- δ-AuSn (space group P63/mmc): RPBE mean density of states in a window of roughly ±0.2 eV centred on E_F 0.341 states/eV per atom, avg. Fermi velocity v_F 11.35 10⁵ m/s
- rock-salt ScN, uniaxial strain ∥ [110]: +2.4%: WC mean density of states in a window of roughly ±0.2 eV centred on E_F 0.028 states/eV per atom
- Ti-Mo-Al compound Ti3Mo3Al2 (space group R32, No. 155): DFT-PBEsol mean density of states in a window of roughly ±0.2 eV centred on E_F 1.165 states/eV per atom, Voigt–Reuss–Hill shear modulus 60.50 GPa, Hill-averaged Young's modulus 162.3 GPa, elastic stiffness constant C11 247.4 GPa, elastic stiffness constant C12 134.5 GPa, elastic stiffness constant C13 127.3 GPa
- α-NiS: DFT-PBEsol mean density of states in a window of roughly ±0.2 eV centred on E_F 0.632 states/eV per atom, avg. Fermi velocity v_F 3.431 10⁵ m/s, Voigt–Reuss–Hill shear modulus 22.39 GPa, Hill-averaged Young's modulus 64.19 GPa, elastic stiffness constant C11 208.0 GPa, elastic stiffness constant C12 157.0 GPa
- Nb2TaCN2 (space group P3m1, No. 156): DFT-r2SCAN mean density of states in a window of roughly ±0.2 eV centred on E_F 0.387 states/eV per atom, free-carrier plasma energy averaged over all directions 3.825 eV, unscreened plasma energy in the basal plane 4.525 eV, intraband plasma frequency ω_p (E ∥ c) 1.717 eV, direction-averaged ρλ 14.96 10⁻¹⁶ Ω m², in-plane ρλ product 10.90 10⁻¹⁶ Ω m²
- potassium titanium sulfide (KTiS2) (space group P-3m1, No. 164): LDA (VWN) mean density of states in a window of roughly ±0.2 eV centred on E_F 0.663 states/eV per atom, avg. Fermi velocity v_F 2.842 10⁵ m/s
- HgMgBi (space group P4/nmm): DFT-PBE (remark: doubtful) mean density of states in a window of roughly ±0.2 eV centred on E_F 0.410 states/eV per atom
- hafnium zirconium carbide (Hf2ZrC3) (space group P-3m1, No. 164): DFT-PBEsol mean density of states in a window of roughly ±0.2 eV centred on E_F 0.145 states/eV per atom, Voigt–Reuss–Hill shear modulus 182.2 GPa, Hill-averaged Young's modulus 439.3 GPa, elastic stiffness constant C11 484.9 GPa, elastic stiffness constant C12 123.4 GPa, elastic stiffness constant C13 137.6 GPa
- cubic ReO3: AM05 (remark: doubtful) mean density of states in a window of roughly ±0.2 eV centred on E_F 0.213 states/eV per atom
- Li (space group Im-3m, No. 229), (001)-plane biaxial strain: -4.5%, cell clamped out of plane: DFT-PBEsol mean density of states in a window of roughly ±0.2 eV centred on E_F 0.473 states/eV per atom, avg. Fermi velocity v_F 8.260 10⁵ m/s, free-carrier plasma energy averaged over all directions 6.920 eV, unscreened plasma energy in the basal plane 6.938 eV, intraband plasma frequency ω_p (E ∥ c) 6.885 eV, direction-averaged ρλ 8.846 10⁻¹⁶ Ω m²; vs expt.: unstrained Li (Im-3m): plasma energy 6.4 eV (Drude fit to optical data), plasma energy 6.4 eV (by fitting optical data)
- fcc Pd: WC+SOC mean density of states in a window of roughly ±0.2 eV centred on E_F 2.060 states/eV per atom, avg. Fermi velocity v_F 2.909 10⁵ m/s
- shandite-type Ni3Sn2S2 (space group R-3m, No. 166), uniaxial strain ∥ [0001]: -2.4%: DFT (LDA) mean density of states in a window of roughly ±0.2 eV centred on E_F 0.468 states/eV per atom, strain-induced change in total energy 4.474 meV per atom, uniaxial stress σ (positive in tension) -4.089 GPa
- titanium niobium germanide (TiNbGe) (space group P3m1, No. 156): DFT-r2SCAN mean density of states in a window of roughly ±0.2 eV centred on E_F 0.719 states/eV per atom, avg. Fermi velocity v_F 3.198 10⁵ m/s, free-carrier plasma energy averaged over all directions 3.794 eV, unscreened plasma energy in the basal plane 4.474 eV, intraband plasma frequency ω_p (E ∥ c) 1.773 eV, direction-averaged ρλ 14.83 10⁻¹⁶ Ω m²
- AlB2-type ScB2, (10-10)-plane biaxial strain: +1.6%, cell clamped out of plane: DFT-r2SCAN mean density of states in a window of roughly ±0.2 eV centred on E_F 0.290 states/eV per atom, avg. Fermi velocity v_F 6.206 10⁵ m/s, free-carrier plasma energy averaged over all directions 5.477 eV, direction-averaged ρλ 10.78 10⁻¹⁶ Ω m², strain-induced change in total energy 8.054 meV per atom, mean in-plane stress σ_∥ (positive = tensile) 7.746 GPa
- RuTi2C2N (space group P-3m1, No. 164): DFT (LDA) mean density of states in a window of roughly ±0.2 eV centred on E_F 0.638 states/eV per atom
- tantalum phosphide (TaP2) (space group P6/mmm, No. 191): DFT-PBEsol mean density of states in a window of roughly ±0.2 eV centred on E_F 0.620 states/eV per atom, avg. Fermi velocity v_F 7.131 10⁵ m/s, free-carrier plasma energy averaged over all directions 9.356 eV, unscreened plasma energy in the basal plane 9.134 eV, intraband plasma frequency ω_p (E ∥ c) 9.786 eV, direction-averaged ρλ 5.358 10⁻¹⁶ Ω m²
- CsCl-type LiAg (space group Pm-3m), +2% biaxial strain in the (110) plane: DFT-r2SCAN mean density of states in a window of roughly ±0.2 eV centred on E_F 0.276 states/eV per atom, avg. Fermi velocity v_F 10.70 10⁵ m/s, free-carrier plasma energy averaged over all directions 7.622 eV, direction-averaged ρλ 9.960 10⁻¹⁶ Ω m², strain-induced change in total energy 2.193 meV per atom, mean in-plane stress σ_∥ (positive = tensile) 1.226 GPa
- TiTaCN (space group P3m1, No. 156): AM05 mean density of states in a window of roughly ±0.2 eV centred on E_F 0.273 states/eV per atom, avg. Fermi velocity v_F 4.346 10⁵ m/s
- Ag-Ti compound AgTi3 (space group I4/mmm, No. 139): DFT-PBE mean density of states in a window of roughly ±0.2 eV centred on E_F 1.511 states/eV per atom, avg. Fermi velocity v_F 1.919 10⁵ m/s
- Heusler TiRu2Al (space group Fm-3m): DFT-PBEsol mean density of states in a window of roughly ±0.2 eV centred on E_F 0.879 states/eV per atom, avg. Fermi velocity v_F 3.428 10⁵ m/s, free-carrier plasma energy averaged over all directions 4.923 eV, direction-averaged ρλ 8.028 10⁻¹⁶ Ω m²
- L12 NbIr3: optB88-vdW mean density of states in a window of roughly ±0.2 eV centred on E_F 0.416 states/eV per atom, avg. Fermi velocity v_F 6.029 10⁵ m/s
- scandium aluminum carbide (Sc2AlC2) (space group I4/mmm, No. 139): AM05 mean density of states in a window of roughly ±0.2 eV centred on E_F 0.503 states/eV per atom
- B2 CoAl, (001)-plane biaxial strain: -1.5%, cell clamped out of plane: DFT-PBEsol mean density of states in a window of roughly ±0.2 eV centred on E_F 0.382 states/eV per atom, avg. Fermi velocity v_F 3.037 10⁵ m/s, free-carrier plasma energy averaged over all directions 4.138 eV, unscreened plasma energy in the basal plane 4.076 eV, intraband plasma frequency ω_p (E ∥ c) 4.260 eV, direction-averaged ρλ 16.54 10⁻¹⁶ Ω m²
- AlB2-type YB2: PW91 mean density of states in a window of roughly ±0.2 eV centred on E_F 0.321 states/eV per atom, avg. Fermi velocity v_F 6.025 10⁵ m/s